Computed values

crystal & symmetry & functional & result & measured \\
\hline
orthorhombic Tl$_{2}$YNpO$_{8}$ & Cmmm & r2SCAN shifted to the HSE06 gap & refractive index n along [100] at λ = 589 nm 2.45; b-axis refractive index at 589 nm 2.17; n$_{c}$(589 nm) 2.44 & - \\
YbSnI4 & P2/m & r2SCAN+rVV10 shifted to the HSE06 gap & index of refraction at 589 nm approximately perpendicular to the bc-plane 2.21; b-axis refractive index at 589 nm 2.34; n(589 nm) at 5° from c 2.38 & - \\
orthorhombic Rb$_{2}$LiCaBr$_{5}$ & Cmc2$_{1}$ & r2SCAN+rVV10 shifted to the HSE06 gap & refractive index n along [100] at λ = 589 nm 1.73; b-axis refractive index at 589 nm 1.73; n$_{c}$(589 nm) 1.71 & - \\
hexagonal CaNiO$_{3}$ & P6$_{3}$mc & r2SCAN+U shifted to the HSE06 gap & ordinary refractive index at 589 nm 2.48; n$_{c}$(589 nm) 2.80 & - \\
C13H10Br2FNO & P-1 & r2SCAN+rVV10 shifted to the HSE06 gap & 589 nm refractive index along an indicatrix axis inclined at 37° to a 1.78; n(589 nm) at 20° from c 1.89; principal refractive index at 589 nm (7° from b) 2.04 & - \\
monoclinic Ca$_{3}$Si$_{2}$P$_{4}$ & P2$_{1}$/c & r2SCAN shifted to the HSE06 gap & refractive index n along [100] at λ = 589 nm 3.30; b-axis refractive index at 589 nm 3.31; refractive index along c* at a wavelength of 589 nm 3.56 & - \\
monoclinic Na$_{3}$ScTi$_{2}$Se$_{6}$ & C2/m & r2SCAN shifted to the HSE06 gap & n(589 nm) at 9° from c 2.56; index of refraction at 589 nm approximately perpendicular to the bc-plane 3.32; b-axis refractive index at 589 nm 3.73 & - \\
orthorhombic CsTbMgTe$_{3}$ & Cmcm & r2SCAN+rVV10 shifted to the HSE06 gap & refractive index n along [100] at λ = 589 nm 2.78; b-axis refractive index at 589 nm 2.51; n$_{c}$(589 nm) 2.69 & - \\
DyTlPo2 & R-3m & r2SCAN+rVV10 shifted to the HSE06 gap & ordinary refractive index at 589 nm 4.33; n$_{c}$(589 nm) 4.27 & - \\
PtRu2O6 & P-3m1 & r2SCAN shifted to the HSE06 gap & ordinary refractive index at 589 nm 4.50; n$_{c}$(589 nm) 3.73 & - \\
trigonal BiHfTaO$_{6}$ & P-31c & r2SCAN shifted to the HSE06 gap+SOC & ordinary refractive index at 589 nm 2.36; n$_{c}$(589 nm) 2.32 & - \\
CuF2·2H2O & C2/m & r2SCAN+rVV10 shifted to the HSE06 gap & 589 nm refractive index along an indicatrix axis inclined at 36° to a 1.42; b-axis refractive index at 589 nm 1.53; n(589 nm) at 53° from c 1.57 & refractive index = 1.54 (at 589 nm, greatest principal value) \\